{"formula": "CaMnGe", "sg": "P4/nmm", "xc": "r2SCAN+rVV10", "largest local moment [μ_B]": 3.88, "μ0M [T]": 0.00, "ferromagnetic stabilization energy relative to the lowest competing magnetic order [meV per magnetic atom]": -329.1, "measured": "ordered moment = 3.34 μB (powder, for Mn, neutron diffraction)"}
{"formula": "CuFeCl₄", "sg": "#112", "xc": "r2SCAN+rVV10", "largest local moment [μ_B]": 3.70, "μ0M [T]": 0.00, "ferromagnetic stabilization energy relative to the lowest competing magnetic order [meV per magnetic atom]": -1}
{"formula": "CsFe2P2", "sg": "I4/mmm", "xc": "r2SCAN+rVV10", "largest local moment [μ_B]": 2.46, "μ0M [T]": 0.00, "absolute DOS spin polarization at EF [%]": 0.0, "ferromagnetic stabilization energy relative to the lowest competing magnetic order [meV per magnetic atom]": -228}
{"formula": "MnFe₂B₃", "sg": "#14", "xc": "r²SCAN", "largest local moment [μ_B]": 2.27, "μ0M [T]": 1.50, "absolute DOS spin polarization at EF [%]": 19, "ferromagnetic stabilization energy relative to the lowest competing magnetic order [meV per magnetic atom]": 39}
{"formula": "TiTaNb", "sg": "#129", "xc": "r²SCAN", "largest local moment [μ_B]": 0.74, "μ0M [T]": 0.00, "absolute DOS spin polarization at EF [%]": 0.0, "ferromagnetic stabilization energy relative to the lowest competing magnetic order [meV per magnetic atom]": -15}
{"formula": "Fe5O5F3", "sg": "P1", "xc": "r2SCAN+U", "largest local moment [μ_B]": 3.91, "μ0M [T]": 0.98, "ferromagnetic stabilization energy relative to the lowest competing magnetic order [meV per magnetic atom]": -118}
{"formula": "CsTi₂Cl₇", "sg": "#11", "xc": "r2SCAN+rVV10", "largest local moment [μ_B]": 0.74, "μ0M [T]": 0.00}
{"formula": "Ca2FeRhO6", "sg": "P21/c", "xc": "r2SCAN+U", "remark": "the magnetic order is undecided", "largest local moment [μ_B]": 3.88, "μ0M [T]": 0.00, "absolute DOS spin polarization at EF [%]": 0.0, "ferromagnetic stabilization energy relative to the lowest competing magnetic order [meV per magnetic atom]": -3}
{"formula": "Na₅Mn₆Pd₁₂O₃₆", "sg": "#10", "xc": "r2SCAN+U", "remark": "the magnetic order is undecided", "largest local moment [μ_B]": 3.38, "μ0M [T]": 0.34}
{"formula": "CdMn₂O₃", "sg": "#36", "xc": "r2SCAN+U", "largest local moment [μ_B]": 4.01, "μ0M [T]": 0.00, "ferromagnetic stabilization energy relative to the lowest competing magnetic order [meV per magnetic atom]": -76}
{"formula": "Co5NbO8", "sg": "R-3m", "xc": "r²SCAN", "largest local moment [μ_B]": 2.48, "μ0M [T]": 0.16, "absolute DOS spin polarization at EF [%]": 87, "ferromagnetic stabilization energy relative to the lowest competing magnetic order [meV per magnetic atom]": -76}
{"formula": "CsFeO2", "sg": "Fd-3m", "xc": "r²SCAN", "largest local moment [μ_B]": 3.45, "μ0M [T]": 0.00, "ferromagnetic stabilization energy relative to the lowest competing magnetic order [meV per magnetic atom]": -554.9, "measured": "CsFeO2 (Pbca): ordered moment = 3.9 μB (for Fe, neutron powder diffraction)"}